Computed values

Task: estimate the DFT-r2SCAN result for Mg3Cu8In (P3m1).
Answer: formation energy -0.12 eV/atom

Task: estimate the DFT-r2SCAN result for Y2Ti2O5S2 (I4/mmm, tetragonal).
Answer: electron effective mass 0.92 mₑ

Q: What does DFT-r2SCAN give for the Ti-Ir-Sn compound TiIrSn (Cm, monoclinic)?
A: The Pugh's ductility index (B/G) is 2.25, the longitudinal acoustic velocity is 4.82 km/s, the transverse wave speed cT is 2.55 km/s, the average sound speed v_avg is 2.85 km/s, the T_Debye is 319 K and the minimum phonon thermal conductivity is 0.78 W/m·K.

Task: estimate the DFT-HSE06 result for Ra2MnB6O12 (R-3).
Answer: calculated min. direct gap 5.12 eV and calculated energy gap including spin-orbit interaction 4.88 eV

Task: estimate the r2SCAN+rVV10 result for VSe3 (vanadium selenide) (P2_1/m, monoclinic).
Answer: energy above hull (E_hull) 50 meV per atom, cohesive energy of the solid 3.86 eV/atom and D_calc 5.64 g/cc

Q: What does r2SCAN+rVV10 give for AuNbS3 (P21/m)?
A: The m*e (∥ layers) is 0.51 mₑ, the DOS effective mass md* of the conduction band is 0.93 mₑ, the effective density of states in the conduction band at 300 K is 2.2e+19 cm⁻³, the spacing of the two lowest CBs is 0.01 eV, the hole effective mass is 0.29 mₑ and the in-plane effective mass of holes is 0.20 mₑ.

Task: estimate the r2SCAN with spin–orbit coupling result for CaSeO4·2H2O (C2/c, monoclinic).
Answer: r2SCAN+SOC band gap 5.02 eV

Q: What does DFT-r2SCAN give for Cd3O2Cl2 (P2_1/c, monoclinic)?
A: The splitting of the top two valence bands is 0.00 eV.

Q: What does r2SCAN+U give for CaFeSn2O6 (calcium iron tin oxide) (P4_2/nmc, tetragonal)?
A: The Js is 0.39 T.

Q: What does DFT-r2SCAN give for ZrCu6In6 (Immm)?
A: The NN Cu–Cu separation is 2.64 Å, the Cu–In nearest-neighbor distance is 2.68 Å and the Zr–In nearest-neighbor distance is 3.02 Å.

Task: estimate the DFT-r2SCAN result for the Eu-V-Al compound EuV2Al20 (Fd-3m, cubic).
Answer: 5d-projected electron count per Eu site in the occupied bands 2.5, occupied Eu 5d band center relative to the Fermi level -3.37 eV, 4f-projected electron count per Eu site in the occupied bands 6.8, occupied Eu 4f band center relative to the Fermi level -0.83 eV, 3d-projected electron count per V site in the occupied bands 4.3 and occupied V 3d band center relative to the Fermi level -2.12 eV

Task: estimate the r2SCAN+rVV10 shifted to the HSE06 gap result for C4H6O3 (P2_1/c, monoclinic).
Answer: refractive index n along [010] at λ = 589 nm 1.58, refractive index n at 26° from [100] (λ = 589 nm) 1.61 and n(589 nm) at 50° from c 1.63

Q: What does r2SCAN+rVV10 give for C10H14N3NaO5S (P-1, triclinic)?
A: The 1s-projected electron count per H site in the occupied bands is 0.6, the barycentre of the filled part of the H 1s band referenced to the valence band edge Ev is -6.85 eV, the 3p-projected electron count per S site in the occupied bands is 4.4 and the barycentre of the filled part of the S 3p band referenced to the valence band edge Ev is -1.33 eV.

Q: What does r2SCAN+rVV10 give for the La-Ru-Bi compound La3RuBi (P6_3/mmc, hexagonal)?
A: The formation energy is -0.68 eV/atom.

Task: estimate the DFT-r2SCAN result for MgSnP2O7 (P-1).
Answer: volume per atom 12.6 Å3/atom

Task: estimate the DFT-r2SCAN result for the La-Ag-Zn compound La3AgZn3 (Imm2, orthorhombic).
Answer: volume per atom 25.4 Å3/atom

Task: estimate the DFT-r2SCAN result for the Sc-Mg-Ru compound Sc5MgRu4 (P4/mmm, tetragonal).
Answer: average QTAIM atomic volume of Sc 11.1 Å³, average QTAIM atomic volume of Mg 22.9 Å³ and average QTAIM atomic volume of Ru 25.0 Å³

Q: What does r2SCAN with spin–orbit coupling give for La2MoO6 (lanthanum molybdenum oxide) (I4_1/acd, tetragonal)?
A: The r2SCAN+SOC band gap is 3.05 eV.
As measured, La2MoO6 (I41/acd) has an optical gap of 3.65 eV (at an unstated temperature, by reflection spectroscopy, on a powder).

Task: estimate the DFT-r2SCAN result for the Zr-Ni-Ir compound ZrNiIr (P6_3/mmc, hexagonal).
Answer: plasma frequency ωp 4.42 eV, root-mean-square Fermi velocity 4.61 ×10⁵ m/s, ρ0 × λ 12.3 ×10⁻¹⁶ Ω m², minimum unscreened plasma frequency 4.15 eV, highest plasma frequency ωp in any direction 4.90 eV and figure of merit ρλ along the optimal transport axis 9.98 ×10⁻¹⁶ Ω m²

Task: estimate the DFT-r2SCAN result for Y3Ge7 (yttrium germanide) (Cmmm, orthorhombic) (remark: metallic, and in good metals electrons carry most of the heat).
Answer: Pugh's ductility index (B/G) 1.94, longitudinal acoustic velocity 4.62 km/s, transverse wave speed cT 2.55 km/s, average sound speed v_avg 2.84 km/s, T_Debye 308 K and minimum phonon thermal conductivity 0.72 W/m·K

Q: What does DFT-r2SCAN give for the Ag-Au-Ga compound Ag12Au3Ga (P4/mmm, tetragonal)?
A: The plasma frequency ωp is 7.14 eV, the root-mean-square Fermi velocity is 11.3 ×10⁵ m/s, the ρ0 × λ is 11.4 ×10⁻¹⁶ Ω m², the minimum unscreened plasma frequency is 7.12 eV, the highest plasma frequency ωp in any direction is 7.19 eV and the figure of merit ρλ along the optimal transport axis is 11.3 ×10⁻¹⁶ Ω m².

Task: estimate the DFT-r2SCAN result for the Hf-Zr-Ag compound Hf2ZrAg (P4/mmm, tetragonal).
Answer: volume per atom 21.1 Å3/atom

Task: estimate the DFT-r2SCAN result for the La-Y-Pd compound LaY2Pd (P4/mmm, tetragonal).
Answer: total magnetic moment per atom 0.00 μB per atom

Q: What does r2SCAN+rVV10 shifted to the HSE06 gap give for Rb3Ba2US6 (rubidium barium uranium sulfide) (C2/m, monoclinic)?
A: The index of refraction at 589 nm for light polarized perpendicular to the ab-plane is 2.07, the refractive index n along [010] at λ = 589 nm is 2.14 and the refractive index at 589 nm for light polarized along a is 2.15.